Computed values

1. Ti2SiMoC4 in P3m1, boron substituting for carbon (next to 1 Si and 3 Ti), 1 out of 16: SevenNet-l3i5 (machine-learned potential) substitution energy 1.63 eV
2. Ta7WC4 in Pm, neutral tantalum vacancy (site 3 of 7), 24-atom cell, μi = μi(pure element): hybrid DFT (HSE06) (remark: doubtful: it includes the strain energy of another functional's geometry) formation energy 5.76 eV
3. Ta2WMoO11 in R3m: DFT (LDA) electron effective mass 0.67 electron masses
4. NaLiMgZrSe4 in P2/m: DFT (PBEsol) formation energy -1.28 eV per atom
5. molybdenum(IV) telluride (MoTe2) in P-6m2, 2D form, 2 monolayers: r2SCAN+rVV10 electron affinity 3.91 eV; vs experiment: MoTe2 (P63/mmc): electron affinity 4.14 eV (film, 5.6 nm, UPS valence edge combined with the Tauc gap)
6. Hf2NiSi2 in P4/mbm, (100) face, film 12.3 angstroms in thickness: hybrid DFT (HSE06) theoretical band gap 0.00 eV
7. TiMoSe3Te in P3m1, phosphorus substituting for selenium (site 2 of 3), 1 out of 12: DFT (LDA) density of states within about 0.4 eV of the Fermi level 0.454 states/eV per atom
8. UPO4Cl in Cmcm: MS-PBEl largest spin moment on one atom 1.991 μB
9. TaPt2Se2S3Te in Cm: DFT (LDA) (remark: doubtful: it includes the strain energy of another functional's geometry) formation energy -0.59 eV per atom
10. Ca3HfTi2Ir3Ga3 in Imm2: TM (remark: doubtful: it includes the strain energy of another functional's geometry) formation energy -0.41 eV per atom
11. Ag2CuAl in C2/m: DFT (PBEsol) theoretical band gap 0.00 eV
12. Hf3Cu4Si4 in C2/m, As substituting for Si (3-fold site), 1 in 12: DFT (r2SCAN) lattice constant a 7.467 Å, lattice constant b 12.95 Å, lattice constant c 3.887 Å, mean distance from the doped site to its 3 nearest neighbours 2.480 Å, change in volume per atom 0.540 %
13. Sn5HgSe6 in C2/m, (010) face, film 12.5 angstroms in thickness: DFT (LDA) electron affinity 4.17 eV
14. YB2C2 in I4/mcm, (101) face, film 8.5 angstroms in thickness: WC density of states within about 0.2 eV of the Fermi level 0.180 states/eV per atom
15. cubic dimagnesium silicide, zirconium substituting for magnesium, 6.25% Zr doping: DFT (r2SCAN) (remark: doubtful: the moment doesn't fit the electron count, so bands are partly filled on this k-mesh) net spin moment of the cell 1.63 μB, largest spin moment on one atom 0.531 μB
16. ErOs2Si2 in I4/mmm, (100) face, film 4.1 angstroms in thickness: DFT (r2SCAN) (remark: doubtful: the cell isn't fully relaxed) density of states within about 0.2 eV of the Fermi level 1.016 states/eV per atom, spin polarisation near the Fermi level -29.00 %, largest spin moment on one atom 2.783 μB
17. YAu2Si2 in I4/mmm, As substituting for Si, 1 in 10: DFT (r2SCAN) substitution energy 0.36 eV
18. AgIn3P2Te2 in P-4m2, antimony substituting for indium (next to 2 P and 2 Te), 1 out of 12: DFT (r2SCAN) substitution energy 2.06 eV
19. TaWSSe3 in Cm: DFT (r2SCAN) density of states within about 0.4 eV of the Fermi level 0.321 states/eV per atom
20. BaMgAuZn in R3m, neutral Mg-on-Au antisite, 32-atom cell, from the pure elements: hybrid DFT (HSE06) (remark: doubtful: it includes the strain energy of another functional's geometry) formation energy 1.73 eV
21. Ga3Al3P2As4 in Pm, silicon substituting for arsenic (site 4 of 4), 1 out of 8: WC (remark: doubtful: the result may owe much to the strain of another method's geometry) theoretical widest gap near the Fermi level 0.700 eV
22. GeBiTe3 in P-31m, selenium substituting for tellurium, 1 out of 18: HSE06+D3(BJ) theoretical widest gap near the Fermi level 0.927 eV, theoretical gap between filled and empty levels 0.927 eV
23. Sc5Al3 in P4/mmm, (110) face, film 8.8 angstroms in thickness: DFT (LDA) work function 2.98 eV
24. oP10-chromium tetraboride, (001) face, film 4.2 angstroms in thickness: DFT (PBEsol) surface energy 3.60 J/m²
25. TiWB2 in Amm2, neutral tungsten-on-titanium antisite defect, 28-atom cell, μi = μi(pure element): optB88-vdW (remark: doubtful: it includes the strain energy of another functional's geometry) formation energy 1.39 eV
26. tetragonal yttrium orthoniobate in I4_1/a: hybrid DFT (HSE06) theoretical band gap 5.57 eV; vs experiment: YNbO4 (monoclinic fergusonite, C2/c): band gap 4.55 eV (powder, UV-vis diffuse reflectance)
27. PtAgCu2 in I4/mmm, (100) face, film 4.0 angstroms in thickness: DFT (r2SCAN) density of states within about 0.2 eV of the Fermi level 0.378 states/eV per atom
28. 1T-platinum(IV) sulfide, bismuth substituting for sulfur, 1 out of 18: HSE06+D3(BJ) theoretical gap between filled and empty levels 0.000 eV
29. Ba2IrAgN in P4/mmm, neutral Ir vacancy, 30-atom cell, from the pure elements: optB88-vdW (remark: doubtful: it includes the strain energy of another functional's geometry) formation energy 2.55 eV
30. MgGaAlSe2Te2 in P1, sulfur substituting for selenium (site 2 of 2), 10% S doping: GW (G0W0 from PBE) theoretical widest gap near the Fermi level 2.763 eV, theoretical gap between filled and empty levels 2.763 eV
31. fluorite-type PtAl2 in Fm-3m, Sn substituting for Pt, 1 in 16: DFT (r2SCAN) (remark: doubtful) substitution energy 2.88 eV
32. NiGeO3 in R-3, (11-20) face, film 4.9 angstroms in thickness: DFT (PBEsol) magnetic moment 0.40 μB per atom